DFT results

We ran DFT-PBEsol on IrNaRbKBr₆ (space group #8) and found that its crystal density is 4.198 g/cc, its mean nearest-neighbour distance is 2.714 Å, its Rb–neighbour distance averaged over the 9 closest atoms is 3.586 Å and its K–neighbour distance averaged over the 9 closest atoms is 3.551 Å. We ran BLYP on the (100) surface of KCO2H (space group Cmcm) (11.7 Å film) and found that its calculated direct band gap is 4.471 eV. We ran optB88-vdW on a Sn-on-Ge substitution (Sn_{Ge}) in Ga₃PdCa₃Ge₂ (space group #157) (1/6 substitution) and found that its DOS near EF (about ±0.4 eV) is 0.359 states/eV per atom. We ran rVV10 on a two-dimensional crystal of ZrTe₃ (space group #11) (2-layer slab) and found that its calculated Eg is 0.00 eV. In the lab, bulk ZrTe3 (monoclinic, P21/m) shows a band gap of 0 eV (a metal, no gap). When a (0001)-oriented rhombohedral NdOF surface (film thickness 13.0 Å) is calculated with HISS, the maximum site-projected spin moment is 2.899 Bohr magnetons. When the (001) surface of monoclinic LaTaO4 (space group P21/c) (7.6 Å film) is calculated with DFT-PBEsol, the calculated direct band gap is 4.050 eV. When a (10-10)-oriented Cu₂RhSc₃ surface (space group #164) (film thickness 11.8 Å) is calculated with DFT-HSE06, the DOS near EF (about ±0.2 eV) is 0.532 states/eV per atom. We ran PET-OMat-S (machine-learned potential) on Li3PSe4 (space group Pmn21) and found that its modulus of rigidity (Hill average) is 10.79 GPa, its polycrystalline Young's modulus (Hill) is 28.35 GPa, its polycrystalline Poisson's ratio ν (Hill average) is 0.314, its speed of sound (longitudinal, polycrystalline) is 3.510 km s⁻¹, its speed of sound (shear waves, polycrystal) is 1.829 km s⁻¹ and its Debye temperature (elastic) is 212.2 K. When ReMoS₃Se (space group #10) is calculated with r2SCAN+D3(BJ), the average spacing between adjacent layers is 6.234 Å. We ran DFT-r2SCAN on Sn2Si3C2Ge3 (space group C2) and found that its cell length a is 11.39 Å, its cell parameter along the b axis is 5.263 Å and its length of lattice vector c is 8.233 Å. When a neutral Ti vacancy (V_{Ti}) (11-fold site) in PtTi₆Te₂ (space group #189) (supercell of 27 atoms) is calculated with optB88-vdW, the DOS near EF (about ±0.4 eV) is 0.942 states/eV per atom. We ran DFT-HSE06 on a neutral Co vacancy in Cs2Pd2CoS4 (space group Fmmm) (36-atom cell) and found that its calculated widest band gap in the vicinity of the Fermi level is 0.836 eV, its calculated gap between the highest occupied and lowest unoccupied levels is 0.836 eV, its total magnetic moment per cell is 5 Bohr magnetons and its maximum site-projected spin moment is 1.997 Bohr magnetons. When a neutral Zr vacancy in Zr3TiNb3N8 (space group R-3m) (30-atom cell) is calculated with HSE12, the DOS near EF (about ±0.4 eV) is 0.147 states/eV per atom. When an Ag-on-Ni substitution (Ag_{Ni}) (site 3 of 5) in Ni₁₀LaSr (space group #47) (1/20 substitution) is calculated with DFT-PBEsol, the DOS near EF (about ±0.4 eV) is 1.271 states/eV per atom, the spin polarization ratio near the Fermi energy is -32.41 %, the total magnetic moment per cell is 6.334 Bohr magnetons and the maximum site-projected spin moment is 0.426 Bohr magnetons. When TaCl₄ (space group #12) is calculated with r2SCAN+D3(BJ), the cell length a is 11.84 Å, the cell parameter along the b axis is 6.759 Å and the length of lattice vector c is 8.194 Å. In the lab, it shows a = 11.898, b = 6.775, c = 8.145 Å (diffraction cell quoted from ICSD 402406, on the paper's own axes). When a neutral Bi-on-Te antisite in BiSbTe (space group Pnma) (24-atom cell) is calculated with DFT-r2SCAN, the calculated gap between the highest occupied and lowest unoccupied levels is 0.000 eV.